[PBE] VSiCSn in Pmm2, orthorhombic (remark: not the ground state): volume = 17 Å³/atom
[LDA] A15 V3Si in Pm-3n: density of states within about 0.2 eV of the Fermi level = 1.556 states/eV per atom
[r²SCAN+SOC] ε-Fe2N-type W2C: volume = 12 Å³/atom
[r²SCAN] BiMn2As in P-6m2, hexagonal (remark: doubtful: it includes the strain energy of another functional's geometry): energy of formation = -0.1 eV/atom
[PBEsol] Li3K3PAs in R3m, rhombohedral, biaxial ε_∥ = +1.6%, (0001) plane: energy relative to the unstrained cell = 1.162 meV/atom, mean in-plane stress, positive in tension = 0.497 GPa
[LDA] TiPt2NiSi4 in Pm, +2% uniaxial strain along [010]: density of states within about 0.2 eV of the Fermi level = 0.576 states/eV per atom
[r²SCAN] NiCoNb2 in Pmmm, orthorhombic: density of states within about 0.2 eV of the Fermi level = 1.009 states/eV per atom, mean Fermi velocity = 3.817 10⁵ m/s
[PBEsol] Hf2SnSiO8 in Immm, orthorhombic: density = 7.844 g/cm³, mean distance to the nearest neighbour = 1.907 Å, lattice constant a = 6.158 Å, lattice constant b = 6.590 Å, lattice constant c = 6.592 Å, mean distance from the Hf site to its 6 nearest neighbours = 2.062 Å
[PBE] CrAgTe2 in R3m, rhombohedral, biaxial ε_∥ = +3%, (0001) plane: net moment = 0.8 μB/atom
[PBEsol] GaIn2Sb3S9, 2D sheet: calculated band gap = 1.0 eV
[r²SCAN] WC in P63mc, hexagonal: density of states within about 0.4 eV of the Fermi level = 0.504 states/eV per atom
[PBE] Al3InO6 in Cm, monoclinic: calculated band gap = 2.5 eV
[PBE] MoP in P-6m2, hexagonal, biaxial ε_∥ = -0.75%, (0001) plane: volume = 14 Å³/atom; vs expt.: unstrained MoP (P-6m2): volume = 14.35 Å³/atom (diffraction)
[LDA] PbSiPAs in R3m, rhombohedral: calculated smallest direct gap = 0.727 eV
[vdW-DF-C09] SnCoCuAu in P3m1, trigonal: density of states within about 0.2 eV of the Fermi level = 0.658 states/eV per atom, mean Fermi velocity = 3.355 10⁵ m/s
[PET-OMat-S+D3(BJ) (machine-learned potential)] AlGa7P2As6 in R3, rhombohedral: bulk modulus = 69 GPa